* GeP4SnZn2 (I-4): HSE06 hybrid DFT formation energy -0.26 eV atom⁻¹
* AgIr2 (I4/mmm): HSE06 hybrid DFT formation energy 0.29 eV atom⁻¹
* MnP-type nickel monosilicide (Pnma): GGA-PBEsol formation energy -0.59 eV atom⁻¹; vs experiment: formation enthalpy -86.3 kJ/mol
* GeSSc2 (R-3m): rev-vdW-DF2 formation energy -1.46 eV atom⁻¹
* BrMg2N (R-3m): PET-OMat-S+D3(BJ) (machine-learned potential) formation energy -1.19 eV atom⁻¹
* LuInTa2O8 (Cm): r2SCAN+D3(BJ)-ATM (remark: doubtful: it includes the strain energy of another functional's geometry) formation energy -3.02 eV atom⁻¹
* MgS2Zn (I-42d): PET-OMAD-S (machine-learned potential) formation energy -1.12 eV atom⁻¹
* CsFr3H4Pt2 (Amm2): PBEsol+SOC (remark: doubtful: it includes the strain energy of another functional's geometry) formation energy -0.23 eV atom⁻¹
* GeHfPt (P-62m): PET-MAD-S 1.6 (machine-learned potential) formation energy -0.91 eV atom⁻¹
* MnSnSr (P4/nmm): r2SCAN+rVV10 formation energy -0.58 eV atom⁻¹
* CuSr (R-3m): r2SCAN meta-GGA formation energy -0.08 eV atom⁻¹
* ScCoIr2B2 (Cccm): HSE06 hybrid DFT formation energy -0.64 eV atom⁻¹
* CaCrF6 (R-3m): r2SCAN meta-GGA formation energy -3.26 eV atom⁻¹
* Nb3Pt2Ti3 (Pmm2): SOGGA formation energy -0.59 eV atom⁻¹
* LiFe2SiP (I4mm): r2SCAN+rVV10 formation energy -0.25 eV atom⁻¹
* Hg2S3SeZn2 (P3m1): GGA-PBEsol formation energy -0.46 eV atom⁻¹
* Al2Bi3In2P (R3m): HSE06 hybrid DFT (remark: doubtful: it includes the strain energy of another functional's geometry) formation energy -0.07 eV atom⁻¹
* BGaP2 (Cm): GAM formation energy -0.05 eV atom⁻¹
* TiZn4Zr (Pmmm): HSE06 hybrid DFT formation energy -0.21 eV atom⁻¹
* AgAuCu2Sn2 (I4mm): PET-OMat-S (machine-learned potential) formation energy -0.04 eV atom⁻¹
* LaIrPt (Imma): MS-PBEl formation energy -0.89 eV atom⁻¹
* CaMgSe2 (R-3m): RPA@r2SCAN formation energy -1.89 eV atom⁻¹
* HgMg2S2Se (R3m): DFT-LDA formation energy -0.98 eV atom⁻¹
* HfV2C3 (P-3m1): r2SCAN meta-GGA formation energy -0.69 eV atom⁻¹
* NbS7SeSn3 (P3m1): HSE06 hybrid DFT (remark: doubtful: it includes the strain energy of another functional's geometry) formation energy -0.55 eV atom⁻¹
* brannerite-type manganese(II) metavanadate: r2SCAN+rVV10 formation energy -2.51 eV atom⁻¹; vs experiment: formation enthalpy -477.9 kcal/mol (powder, 298.15 K, from the elements, solution calorimetry)
* MgCdSi2As4 (I-4): r2SCAN meta-GGA formation energy -0.32 eV atom⁻¹
* Ag4Cu4Ge (I4/mmm): optB88-vdW (remark: doubtful: it includes the strain energy of another functional's geometry) formation energy 0.12 eV atom⁻¹
* Zr3S2Se2Te2 (P3m1): rVV10 formation energy -1.28 eV atom⁻¹
* MgCuO2 (Cmme): r2SCAN+rVV10 formation energy -1.86 eV atom⁻¹
* AsO6SbSr (P312): r2SCAN meta-GGA formation energy -1.99 eV atom⁻¹
* CHf2Si (P6_3/mmc): RPA@r2SCAN formation energy -0.80 eV atom⁻¹